compound  space group  case  theory  remark  result  expt.
AlB2N2P  I-4m2  +3% uniaxial strain along [001], other dimensions held  HSE06  -  computed smallest valence-to-conduction band gap at the same k-point 2.295 eV  -
GeSi2C2Sn  P3m1  -  LDA  -  electronic density of states near the Fermi level (within about 0.2 eV) 0.143 states/eV per atom  -
CaIn2SnO6  R3  +1.5% biaxial strain in the (10-10) plane  PBEsol  -  lowest optical phonon frequency at Γ (imaginary shown as negative) 126.8 cm⁻¹; orientationally averaged electronic relative permittivity εr,∞ 4.600; long-wavelength refractive index n∞ averaged over polarisation directions 2.145  -
Zr4PdAu  Cmmm  -  EAM (force field)  -  lowest optical phonon frequency at Γ (imaginary shown as negative) 46.53 cm⁻¹  -
K3TaTe4  I-43m  -  SCAN+rVV10  -  volume per atom 38.0 Å³/atom  -
B2Al2NAsP2  C2  -  MS1  -  computed energy band gap 0.65 eV  -
strontium selenate (SrSeO4)  I41/amd  -  r2SCAN+rVV10  -  computed energy band gap 4.55 eV  -
TiP-type zirconium monoarsenide  -  -  rev-vdW-DF2  -  volume per atom 20.4 Å³/atom  volume = 20.16 Å³/atom (diffraction)
LiBrF4  I-4  -  PBEsol  -  directionally averaged hole effective mass (harmonic mean) 5.241 mₑ; GH 4.24 GPa; Hill Young's modulus EH 10.87 GPa; elastic stiffness constant C11 26.62 GPa; elastic stiffness constant C12 -4.13 GPa  -
Ba2ZnWO6  Fm-3m  +3.6% biaxial strain in the (110) plane  BEEF-vdW  -  volume per atom 14.6 Å³/atom  unstrained Ba2ZnWO6 (Fm-3m): volume = 13.37 Å³/atom (diffraction)
PdAg5  Cmmm  +2.4% biaxial strain in the (100) plane  MS-B86bl  -  electronic density of states near the Fermi level (within about 0.2 eV) 0.286 states/eV per atom  -
InBN2  P-4m2  -  r²SCAN  -  unit-cell parameter a 2.934 angstrom; c 4.660 angstrom; density ρ 6.361 g/cm^3; mean nearest-neighbour distance 1.784 angstrom; shortest N–neighbor distance in the first coordination shell 1.675 angstrom; maximum first-shell N–neighbour separation r_max 1.675 angstrom  -
LuKO2  R-3m  -  MS2  doubtful: it includes the strain energy of another functional's geometry  ΔEf -2.60 eV/atom  -
RbCsZn2AsP  C2/m  -  HLE16  -  electron effective mass m* 0.14 mₑ  -
Cu2Pt3  P-3m1  -  MACE-MPA-0 (machine-learned potential)  -  volume per atom 15.4 Å³/atom  -
CdCN2  R-3m  +1.6% biaxial strain in the (11-20) plane  LDA  -  computed smallest valence-to-conduction band gap at the same k-point 2.180 eV  -
Cu3Ga3SiSe8  P-4  -  r2SCAN+SOC  -  ΔEf -0.56 eV/atom  -
CoPt2Ni  P2/m  (001)-plane biaxial strain: +2.4%  EAM (force field)  -  volume per atom 13.1 Å³/atom  -
CsTiO6I  P312  -1% biaxial strain in the (0001) plane  MACE-MPA-0+D3(BJ) (machine-learned potential)  -  strain-induced change in total energy 2.027 meV atom⁻¹; direction-averaged in-plane stress σip (positive for tension) -1.850 GPa  -
BaNi2P2  I4/mmm  at a pressure of 1.5 GPa  AM05  -  computed energy band gap 0.00 eV  BaNi2P2 (122 type, I4/mmm) at ambient pressure: band gap = 0 eV (a metal, no gap)
BaClBr  P4/nmm  in the unit cell of SrClBr  WC  -  computed energy band gap 4.71 eV  -
aluminum tetraoxycarbide (Al4CO4)  Cmc21  (001)-plane biaxial strain: -0.5%  r²SCAN  -  volume per atom 12.3 Å³/atom  unstrained Al4CO4 (Cmc21): volume = 12.46 Å³/atom (diffraction)
Pd3Si2  R-3m  -  r²SCAN  -  volume per atom 14.3 Å³/atom  -
Hf2Mn3Ga  R-3m  -  HSE06  -  lowest optical phonon frequency at Γ (imaginary shown as negative) 119.7 cm⁻¹  -
wurtzite ZnO  P63mc  +4.5% shear strain between [0001] and [1-100]  Tersoff (force field)  -  strain-induced change in total energy 3.028 meV atom⁻¹; τ_shear 1.681 GPa  -
Li2MgH4  I4/mmm  -  RPA@r2SCAN  -  ΔEf -0.26 eV/atom  -
MgHg4SSeTe3  Cm  -  LDA  -  computed energy band gap 0.00 eV  -
ScNi2P2  P-3m1  -  PBEsol  -  ΔEf -0.98 eV/atom  -
TiRhPtAu  Pmmm  -  HSE06  -  volume per atom 15.0 Å³/atom  -
Cs2MgGeTe4  I-42m  -  HISS  -  computed smallest valence-to-conduction band gap at the same k-point 2.325 eV; directionally averaged hole effective mass (harmonic mean) 0.553 mₑ  -
NaLi2AgI4  I-42m  -  mBEEF  -  volume per atom 36.0 Å³/atom  -
2H-aluminum nitride  -  +0.75% [0001]/[1-100] shear strain  WC  -  computed smallest valence-to-conduction band gap at the same k-point 4.186 eV  unstrained AlN (wurtzite, P63mc): band gap = 6.2 eV (298 K)